First-principles data

1. MgZnO2 (R-3m), -0.8% uniaxial strain along [1-100]: rigid-ion Morse (force field) energy relative to the unstrained cell 0.511 meV/atom, uniaxial stress, positive in tension -2.208 GPa
2. B19 TiPt (Pmma), on the lattice of MoPt: GGA-PBE calculated band gap 0.0 eV
3. LaRbS2 (R-3m): HSE calculated smallest direct gap 3.759 eV
4. Ge2Si (I41/amd): GGA-PBEsol formation energy 0.0 eV/atom
5. Rb3VO8 (I-42m): r²SCAN electron effective mass 3.95 m_e
6. dibarium nitride (R-3m), +1% biaxial strain in the (0001) plane: GGA-PBEsol lattice constant a 3.967 Å, lattice constant c 22.36 Å, density 4.718 g/cm³, mean distance to the nearest neighbour 2.721 Å, shortest distance from Ba to its first shell of neighbours 2.721 Å, longest distance from Ba to its first shell of neighbours 2.721 Å [experiment: unstrained Ba2N (R-3m): a = 4.029, c = 22.425 Å (293 K, diffraction)]
7. 2H-stannic sulfide, -1% biaxial strain in the (0001) plane: PBE+D3(BJ) calculated smallest direct gap 1.860 eV [experiment: unstrained SnS2 (P-3m1): smallest direct gap = 2.88 eV (optical measurement)]
8. Al2InN3 (P-3m1), on the lattice of GaAl2N3: GGA-PBEsol mean distance to the nearest neighbour 2.018 Å, mean distance from the In site to its 6 nearest neighbours 2.187 Å
9. ordered Ga0.5Al0.5N (P4/mmm), at 10 GPa: LDA volume 8 Å³/atom
10. alpha-germanium(II) telluride, -1% biaxial strain in the (0001) plane: GGA-PBEsol strain normal to the (0001) plane 0.973 %
11. Pb2SnSSe2 (I4mm): GGA-PBEsol shear modulus (Hill average) 29.99 GPa, Young's modulus (Hill average) 76.25 GPa, elastic constant C11 94.60 GPa, elastic constant C12 58.85 GPa, elastic constant C13 12.71 GPa, elastic constant C33 142.1 GPa
12. CSiW2 (P-6m2): LDA (remark: doubtful: it includes the strain energy of another functional's geometry) formation energy -0.1 eV/atom